Simulation summary

## Rh (Fm-3m)
DFT (PBEsol) results
compressional wave velocity vp: 6.46 km/s
transverse sound velocity vt: 3.70 km/s
Debye temp.: 512 K
experiment: longitudinal speed of sound = 6190 m/s, transverse speed of sound = 3470 m/s, Debye temperature = 480 K (0 K)

## pyrite-type platinum diantimonide (Pa-3, #205)
MS2 results
compressional wave velocity vp: 4.43 km/s
transverse sound velocity vt: 2.49 km/s
Debye temp.: 291 K
experiment: Debye temperature = 325 K (single crystal, 300 K, calorimetric, approximate, heat capacity)

## rock-salt silver monobromide (Fm-3m, #225)
AM05 results
compressional wave velocity vp: 2.97 km/s
transverse sound velocity vt: 1.20 km/s
Debye temp.: 141 K
experiment: longitudinal speed of sound = 2.9 km/s, Debye temperature = 140 K (calorimetric, fit at T near theta/2)

## hexagonal close-packed yttrium
SCAN results
compressional wave velocity vp: 4.19 km/s
transverse sound velocity vt: 2.50 km/s
Debye temp.: 255 K
experiment: longitudinal speed of sound = 4280 m/s (α), transverse speed of sound = 2.52 km/s, Debye temperature = 240 K (compiled low-temperature limit)

## LuCoC2 (Amm2, #38)
optB88-vdW results
compressional wave velocity vp: 5.76 km/s
transverse sound velocity vt: 3.26 km/s
Debye temp.: 474 K
experiment: Debye temperature = 444 K (orthorhombic CeNiC2-type, calorimetric, low temperature specific heat)

## gallium monophosphide
revTPSS results
compressional wave velocity vp: 6.05 km/s
transverse sound velocity vt: 3.54 km/s
Debye temp.: 424 K
experiment: longitudinal speed of sound = 6.32 km/s (298 K), transverse speed of sound = 3.75 km/s, Debye temperature = 446 K (sphalerite)

## YNi2B2C (I4/mmm)
DFT (PBEsol) results
compressional wave velocity vp: 6.98 km/s
transverse sound velocity vt: 3.56 km/s
Debye temp.: 536 K
experiment: Debye temperature = 490 K (calorimetric, specific heat)

## Cu3Au-type HfRh3
revPBE results
compressional wave velocity vp: 5.24 km/s
transverse sound velocity vt: 2.92 km/s
Debye temp.: 384 K
experiment: Debye temperature = 400 K (calorimetric, annealed 3 h at 1700 C)

## EuIr2Si2 (I4/mmm, #139)
r2SCAN meta-GGA results
compressional wave velocity vp: 4.98 km/s
transverse sound velocity vt: 3.03 km/s
Debye temp.: 385 K
experiment: Debye temperature = 270 K (single crystal, calorimetric, low-temperature specific heat)

## 1T-nickel ditelluride (P-3m1, #164)
vdW-DF3-opt2 results
compressional wave velocity vp: 3.61 km/s
transverse sound velocity vt: 1.96 km/s
Debye temp.: 225 K

## platinum
optB88-vdW results
compressional wave velocity vp: 3.87 km/s
transverse sound velocity vt: 1.51 km/s
Debye temp.: 203 K
experiment: longitudinal speed of sound = 4.15 km/s, transverse speed of sound = 1681 m/s (polycrystal, 293 K), Debye temperature = 234 K (0 K)

## MAX-phase Ti2GeC
DFT (PBE) results
compressional wave velocity vp: 7.30 km/s
transverse sound velocity vt: 4.37 km/s
Debye temp.: 605 K
experiment: Debye temperature = 728 K (211 MAX phase, from elastic constants)